Computed values

Calculations on Ni₄Pd [Immm, no. 71] with HSE06 (remark: doubtful: the cell isn't fully relaxed) yield a volume of 12.5 Å³/atom.
Calculations on rutile-type WO₂ with PBEsol yield a volume of 11.0 Å³/atom. Measurements on WO2 (P21/c) find a volume of 11.09 Å³/atom (diffraction).